Computed values

| Compound | Symmetry | Method | Remark | Result | experimental value |
|---|---|---|---|---|---|
| CdGeZn2Sn2O8 | C2/m | SevenNet-0 (machine-learned potential) | - | shear modulus (Hill average) 39.24 GPa; Young's modulus (Hill average) 106.0 GPa; highest zone-centre vibration of the computed cell 556.0 cm⁻¹ | - |
| BiSb$_3$Se$_2$Te$_4$ | Cm, monoclinic | PET-MAD-S 1.6+D3(BJ) (machine-learned potential) | - | shear modulus (Hill average) 17.30 GPa; Young's modulus (Hill average) 43.08 GPa | - |
| ordered Sn$_{1.5}$Ge$_{1.5}$N$_4$ | P$\bar{6}$, hexagonal | MACE-MPA-0 (machine-learned potential) | - | shear modulus (Hill average) 47.34 GPa; Young's modulus (Hill average) 125.6 GPa; elastic constant C11 182.7 GPa; elastic constant C12 95.07 GPa; elastic constant C13 72.01 GPa; elastic constant C33 247.5 GPa | - |
| ordered InP$_{0.4}$As$_{0.4}$Sb$_{0.2}$ | Imm2, orthorhombic | MACE-MPA-0+D3(BJ) (machine-learned potential) | - | shear modulus (Hill average) 21.18 GPa; Young's modulus (Hill average) 56.68 GPa; Poisson's ratio (Hill average) 0.338; Vickers hardness (empirical estimate) 3.198 GPa; longitudinal speed of sound in a polycrystal 4.052 km/s; transverse speed of sound in a polycrystal 2.003 km/s | - |
| Sr$_3$ZrTiRuO$_9$ | P3m1, trigonal | MACE-MPA-0 (machine-learned potential) | - | shear modulus (Hill average) 74.32 GPa; Young's modulus (Hill average) 191.6 GPa; highest zone-centre vibration of the computed cell 780.5 cm⁻¹; Poisson's ratio (Hill average) 0.289; longitudinal speed of sound in a polycrystal 6.794 km/s; transverse speed of sound in a polycrystal 3.700 km/s | - |
| Sn4S5TeSe2 | Cm | r2SCAN | - | shear modulus (Hill average) 24.94 GPa; Young's modulus (Hill average) 62.14 GPa; highest zone-centre vibration of the computed cell 310.5 cm⁻¹; energy of mixing from Sn4S5Se3 and Sn4S5Te3 in the R3m structure 3.858 meV/atom; Poisson's ratio (Hill average) 0.246; longitudinal speed of sound in a polycrystal 3.884 km/s | - |
| Hf$_2$ZrS$_4$Se$_2$ | C2/m, monoclinic | PET-OMAD-S+D3(BJ) (machine-learned potential) | - | shear modulus (Hill average) 32.56 GPa; Young's modulus (Hill average) 78.91 GPa; Poisson's ratio (Hill average) 0.212 | - |
| Si$_3$Ge$_2$Sn | P3m1, trigonal | PBEsol | - | shear modulus (Hill average) 47.70 GPa; Young's modulus (Hill average) 117.5 GPa; elastic constant C11 142.1 GPa; elastic constant C12 40.79 GPa; elastic constant C13 34.07 GPa | - |
| ordered Mg$_{0.5}$Cd$_{0.5}$S$_{0.25}$Se$_{0.25}$Te$_{0.5}$ | Pmm2, orthorhombic | PET-MAD-S 1.6+D3(BJ) (machine-learned potential) | - | shear modulus (Hill average) 15.26 GPa; Young's modulus (Hill average) 41.18 GPa; highest zone-centre vibration of the computed cell 319.7 cm⁻¹; energy of mixing from Cd4SSeTe2 and Mg4SSeTe2 in the Pmm2 structure -1.377 meV/atom | - |
| ordered In$_{0.5}$Ga$_{0.5}$Sb | P3m1, trigonal | SevenNet-0 (machine-learned potential) | - | shear modulus (Hill average) 12.53 GPa; Young's modulus (Hill average) 33.67 GPa; elastic constant C11 51.07 GPa; elastic constant C12 28.38 GPa; elastic constant C13 26.04 GPa; elastic constant C33 59.30 GPa | - |
| ordered In$_{0.5}$Ga$_{0.5}$As$_{0.75}$Sb$_{0.25}$ | R3m, rhombohedral | PBEsol | - | shear modulus (Hill average) 29.21 GPa; Young's modulus (Hill average) 74.79 GPa; elastic constant C11 99.85 GPa; elastic constant C12 37.77 GPa; elastic constant C13 30.87 GPa; elastic constant C33 112.5 GPa | - |
| FeCoPtNi | Pmmm, orthorhombic | EAM (force field) | - | shear modulus (Hill average) 51.75 GPa; Young's modulus (Hill average) 142.1 GPa; Poisson's ratio (Hill average) 0.372 | - |
| CaAg | R$\bar{3}$m, rhombohedral | PET-OMat-S (machine-learned potential) | - | shear modulus (Hill average) 14.02 GPa; Young's modulus (Hill average) 37.25 GPa; elastic constant C11 49.64 GPa; elastic constant C12 29.59 GPa; elastic constant C44 17.54 GPa; Poisson's ratio (Hill average) 0.329 | - |
| GaAl$_4$BAs$_6$ | Cm, monoclinic | PET-OMat-S (machine-learned potential) | - | shear modulus (Hill average) 43.36 GPa; Young's modulus (Hill average) 108.4 GPa; highest zone-centre vibration of the computed cell 566.3 cm⁻¹; energy of mixing from GaAl5As6 and GaB5As6 in the Cm structure 67.05 meV/atom | - |
| IrSbS | Pmn2$_1$, orthorhombic | PET-MAD-S 1.6 (machine-learned potential) | - | shear modulus (Hill average) 78.84 GPa; Young's modulus (Hill average) 196.1 GPa; Poisson's ratio (Hill average) 0.243; longitudinal speed of sound in a polycrystal 4.865 km/s; transverse speed of sound in a polycrystal 2.833 km/s; elastic Debye temperature 347.6 K | - |
| elpasolite K$_2$LiAlF$_6$ | - | SevenNet-0 (machine-learned potential) | - | shear modulus (Hill average) 25.37 GPa; Young's modulus (Hill average) 65.04 GPa; elastic constant C11 67.38 GPa; elastic constant C12 40.87 GPa; elastic constant C44 39.11 GPa; Poisson's ratio (Hill average) 0.282 | - |
| Hf3Zr2N5 | R-3m | PET-OMat-S (machine-learned potential) | - | shear modulus (Hill average) 135.1 GPa; Young's modulus (Hill average) 341.9 GPa; elastic constant C11 414.6 GPa; elastic constant C12 146.7 GPa; elastic constant C13 172.2 GPa; elastic constant C33 376.7 GPa | - |
| Ga$_3$Al$_3$As$_5$N | P31m, trigonal | PET-OMAD-S (machine-learned potential) | - | shear modulus (Hill average) 41.68 GPa; Young's modulus (Hill average) 106.1 GPa; highest zone-centre vibration of the computed cell 571.5 cm⁻¹; energy of mixing from GaAlN2 and GaAlAs2 in the P3m1 structure 47.11 meV/atom; Poisson's ratio (Hill average) 0.273; longitudinal speed of sound in a polycrystal 5.346 km/s | - |
| TaTi4C5 | R-3m | GFN1-xTB (tight binding) | - | shear modulus (Hill average) 162.0 GPa; Young's modulus (Hill average) 404.2 GPa; elastic constant C11 489.8 GPa; elastic constant C12 159.6 GPa; elastic constant C13 164.4 GPa; elastic constant C33 443.3 GPa | - |
| HfTa$_2$Nb$_2$C$_5$ | Imm2, orthorhombic | PET-OMAD-S (machine-learned potential) | - | shear modulus (Hill average) 152.5 GPa; Young's modulus (Hill average) 386.7 GPa; Poisson's ratio (Hill average) 0.268; longitudinal speed of sound in a polycrystal 6.425 km/s; transverse speed of sound in a polycrystal 3.616 km/s; elastic Debye temperature 535.4 K | - |
| HfNiSi$_2$ | Pmn2$_1$, orthorhombic | MACE-MPA-0 (machine-learned potential) | - | shear modulus (Hill average) 66.01 GPa; Young's modulus (Hill average) 173.3 GPa | - |
| Fe$_3$Co$_3$Ni$_2$Pd | P31m, trigonal | MACE-MPA-0 (machine-learned potential) | - | shear modulus (Hill average) 65.72 GPa; Young's modulus (Hill average) 174.2 GPa; highest zone-centre vibration of the computed cell 237.1 cm⁻¹; energy of mixing from FeCoPd and FeCoNi in the P3m1 structure 1.592 meV/atom | - |
| MgCd$_2$Ag$_3$ | P$\bar{3}$m1, trigonal | PET-MAD-S 1.6 (machine-learned potential) | - | shear modulus (Hill average) 18.54 GPa; Young's modulus (Hill average) 51.17 GPa; highest zone-centre vibration of the computed cell 203.2 cm⁻¹; energy of mixing from MgAg and CdAg in the Pm-3m structure -0.830 meV/atom; Poisson's ratio (Hill average) 0.380; longitudinal speed of sound in a polycrystal 3.339 km/s | - |
| ordered Ga$_{1.5}$Al$_{0.5}$NP | Cmm2, orthorhombic | PET-OMat-S (machine-learned potential) | - | shear modulus (Hill average) 64.94 GPa; Young's modulus (Hill average) 162.0 GPa; Poisson's ratio (Hill average) 0.247; Vickers hardness (empirical estimate) 9.806 GPa; longitudinal speed of sound in a polycrystal 6.703 km/s; transverse speed of sound in a polycrystal 3.885 km/s | - |
| alpha-copper indium diselenide | - | LDA | doubtful | shear modulus (Hill average) 23.94 GPa; Young's modulus (Hill average) 64.32 GPa; elastic constant C11 87.26 GPa; elastic constant C12 58.67 GPa; elastic constant C13 58.95 GPa; elastic constant C33 87.59 GPa | shear modulus = 21.81 GPa (polycrystal, 295 K, from pulse-echo speeds of sound), Young's modulus = 58.94 GPa (polycrystal, 295 K, from pulse-echo speeds of sound) |
| ScIn$_2$Al$_3$N$_6$ | Cm, monoclinic | PET-OMat-S (machine-learned potential) | - | shear modulus (Hill average) 72.53 GPa; Young's modulus (Hill average) 187.8 GPa; highest zone-centre vibration of the computed cell 719.7 cm⁻¹; Poisson's ratio (Hill average) 0.295; longitudinal speed of sound in a polycrystal 7.288 km/s; transverse speed of sound in a polycrystal 3.931 km/s | - |
| ordered InSb$_{0.75}$P$_{0.25}$ | P$\bar{4}$3m, cubic | PET-MAD-S 1.6 (machine-learned potential) | - | shear modulus (Hill average) 21.33 GPa; Young's modulus (Hill average) 55.58 GPa; highest zone-centre vibration of the computed cell 271.4 cm⁻¹; energy of mixing from InP and InSb in the F-43m structure 36.43 meV/atom; Poisson's ratio (Hill average) 0.303; Vickers hardness (empirical estimate) 3.220 GPa | - |
| ordered LiSn$_{0.5}$Ge$_{0.5}$NO | Pc, monoclinic | MACE-MPA-0 (machine-learned potential) | - | shear modulus (Hill average) 44.94 GPa; Young's modulus (Hill average) 111.6 GPa; highest zone-centre vibration of the computed cell 706.7 cm⁻¹; energy of mixing from LiSnNO and LiGeNO in the Pca21 structure 2.389 meV/atom; Poisson's ratio (Hill average) 0.241; longitudinal speed of sound in a polycrystal 5.472 km/s | - |
| CsKAg4Cl4IBr | Pm | PET-OMat-S+D3(BJ) (machine-learned potential) | doubtful: it relaxed to a cell whose proportions differ from the given one's by over 8% | shear modulus (Hill average) 4.99 GPa; Young's modulus (Hill average) 13.31 GPa; highest zone-centre vibration of the computed cell 223.0 cm⁻¹; energy of mixing from Cs2Ag4Cl4IBr and K2Ag4Cl4IBr in the Pm structure 3.594 meV/atom; Poisson's ratio (Hill average) 0.334; longitudinal speed of sound in a polycrystal 2.112 km/s | - |
| ordered AlAs$_{0.2}$P$_{0.4}$Sb$_{0.4}$ | P1, triclinic | MACE-MPA-0 (machine-learned potential) | - | shear modulus (Hill average) 34.87 GPa; Young's modulus (Hill average) 90.22 GPa; highest zone-centre vibration of the computed cell 381.7 cm⁻¹; energy of mixing from Al5As3Sb2 and Al5P3Sb2 in the C2 structure 0.087 meV/atom | - |
| Ti$_2$Nb$_2$C$_3$N | I4/mmm, tetragonal | PET-OMAD-S (machine-learned potential) | - | shear modulus (Hill average) 164.8 GPa; Young's modulus (Hill average) 409.9 GPa; highest zone-centre vibration of the computed cell 663.8 cm⁻¹; energy of mixing from TiNbN2 and TiNbC2 in the P4/mmm structure -7.493 meV/atom; Poisson's ratio (Hill average) 0.244; longitudinal speed of sound in a polycrystal 8.560 km/s | - |
| ordered Al$_{0.375}$In$_{0.125}$Ga$_{0.5}$As | R3m, rhombohedral | MACE-MPA-0 (machine-learned potential) | - | shear modulus (Hill average) 29.52 GPa; Young's modulus (Hill average) 77.17 GPa; elastic constant C11 117.0 GPa; elastic constant C12 47.42 GPa; elastic constant C13 36.34 GPa; elastic constant C33 125.6 GPa | - |